At the rev-vdW-DF2 level, CoSnH3 (Cmcm) shows a DOS within ~0.2 eV of E_F of 0.442 states/eV per atom.

According to PW91, Ru (Fm-3m) has a DOS within ~0.2 eV of E_F of 1.028 states/eV per atom and an avg. Fermi velocity v_F of 7.133 10⁵ m/s.

According to r2SCAN, A15 V3Ge (+3% uniaxial strain along [111]) has a DOS within ~0.2 eV of E_F of 1.323 states/eV per atom, an E(ε) − E(0) of 5.238 meV atom⁻¹ and a uniaxial tensile stress (negative in compression) of 4.850 GPa.

At the SCAN level, a sheet of NbSe2 shows a DOS within ~0.2 eV of E_F of 0.884 states/eV per atom.

At the r2SCAN level, Ti2Si3C3Sn2 (R3m) shows a DOS within ~0.2 eV of E_F of 0.427 states/eV per atom, a near-E_F spin polarization of 25.29 % and a highest spin magnetic moment among all atomic sites of 0.474 μB.

According to LDA, Bi1 Cl1 Ga1 In1 (P3m1) has a DOS within ~0.2 eV of E_F of 0.334 states/eV per atom.

At the PBEsol level, C2 Mo1 Ti1 (P3m1) (on the lattice of MoSiC2) shows a DOS within ~0.2 eV of E_F of 0.514 states/eV per atom.

At the vdW-DF-cx level, C1 Ge1 Si2 (Pmn21) (+1.2% shear strain between [001] and [010]) shows a DOS within ~0.2 eV of E_F of 0.126 states/eV per atom.

At the AM05 level, Al1 B2 Re2 (Cmmm) shows a DOS within ~0.2 eV of E_F of 0.308 states/eV per atom.

According to PBEsol, Hf2NbO6 (P-3m1) (+1.5% uniaxial strain along [1-100], other dimensions held) has a DOS within ~0.2 eV of E_F of 0.691 states/eV per atom, an E(ε) − E(0) of 2.465 meV atom⁻¹ and a uniaxial tensile stress (negative in compression) of 5.548 GPa.

At the PBEsol level, HfTi3N4 (P-6m2) (remark: doubtful: the k-mesh, or the interpolation on it, may be too coarse) shows a DOS within ~0.2 eV of E_F of 0.322 states/eV per atom.

According to PBEsol, an ultrathin sheet of Se4 Sn1 Zr1 (+4.8% uniaxial strain in its plane, at right angles to a shortest lattice vector) has a DOS within ~0.2 eV of E_F of 0.185 states/eV per atom, an E(ε) − E(0) of 14.41 meV atom⁻¹ and a σ_2D (uniaxial, tensile positive) of 2.290 N/m.

At the PW91 level, D022 TiAl3 shows a DOS within ~0.2 eV of E_F of 0.444 states/eV per atom and an avg. Fermi velocity v_F of 4.561 10⁵ m/s.

At the r2SCAN level, S6 Sn2 V1 (P-3m1) shows a DOS within ~0.2 eV of E_F of 0.278 states/eV per atom, a near-E_F spin polarization of 91.74 % and a highest spin magnetic moment among all atomic sites of 1.381 μB.

According to r2SCAN, Pt2Al3 (P-3m1) (at 16 GPa) has a DOS within ~0.2 eV of E_F of 0.154 states/eV per atom and a melting temperature of 1834 K. Experimentally, Pt2Al3 (P-3m1) at ambient pressure has a melting point of 1800 K (thermal analysis).

At the WC level, an ultrathin sheet of Mo1 Te2 (+0.8% biaxial strain in its plane) shows a DOS within ~0.2 eV of E_F of 0.209 states/eV per atom, an E(ε) − E(0) of 1.698 meV atom⁻¹ and a mean normal membrane stress (tension positive) of 0.934 N/m.